1. Ga4B2As3Sb3 [P3m1, #156]: MACE-MPA-0 (machine-learned potential) K_0 60 GPa
2. RhZrMg [P4/nmm, #129]: PBEsol DOS near E_F (about ±0.4 eV) 0.590 states/eV per atom
3. Ag3Zr2 [I4/mmm, #139]: SevenNet-0 (machine-learned potential) lowest Γ-point phonon frequency excluding acoustic modes (imaginary reported as negative) 74.54 1/cm
4. IrCeSi3 [I4mm, #107]: SevenNet-0 (machine-learned potential) E_f -0.85 eV atom⁻¹
5. NiBaO3 [P63mc, #186]: PBEsol lattice constant a 5.587 Å, lattice parameter c 4.792 Å, mass density 6.256 g cm⁻³, nearest-neighbor distance averaged over all atoms 2.054 Å, minimum first-shell coordination distance d_min of Ba 2.805 Å, maximum distance from Ba to its first-shell neighbors 3.507 Å; vs experiment: a = 5.631, c = 4.808 Å (diffraction)
6. LiFeF6 [R-3]: HSE06 computed band gap 4.01 eV
7. CuScSeTe [R-3m, #166]: MACE-MPA-0 (machine-learned potential) K_0 29 GPa
8. ScRbS2 [R-3m, #166], with the lattice vectors of RbYS2: HSE06 computed band gap 3.07 eV